r2SCAN+U predicts that MoNbO4 in P21212, #18 has a shear modulus G of 79 GPa and a Young's modulus E of 209 GPa. r²SCAN gives W2Ta in Fmmm, #69 a B_0 of 278 GPa. r2SCAN+U gives double perovskite WFeCa2O6 a largest site-resolved magnetic moment of 3.44 μ_B, a μ_0M of 0.00 T and an E(lowest non-FM order) − E(FM) of -7 meV per magnetic atom. r2SCAN+rVV10 predicts that NbSeBr3 in P2/c, #13 has an average volume per atom of 28.3 A^3/atom. As measured, NbSeBr3 (P2/c) has a volume of 28.31 Å³/atom (293 K, diffraction). r²SCAN gives TiGa2SrN4 in P3121, #152 a B_0 of 152 GPa. r2SCAN, for the best-conducting or the mean polarisation predicts that TbDyTe2 in R-3m (remark: above a zero of ε1 at 2.37 eV that is too damped to count) has a ħω_p of the lowest plasmon (most conductive polarisation or polarisation average) of 13.86 eV. phonons at Γ and the response to a field (r2SCAN+rVV10) predicts that Mg5Bi2Sb8 in I4122 (temperature: 900, bands: hse06, carriers: electrons, doping: 19) has a total (electronic + ionic) dielectric constant passed to AMSET of 19.6 and an effective phonon energy for polar optical scattering of 16 meV. r2SCAN+rVV10 predicts that InK3P2 in Ibam, #72 has a shear modulus G of 11 GPa and a Young's modulus E of 29 GPa.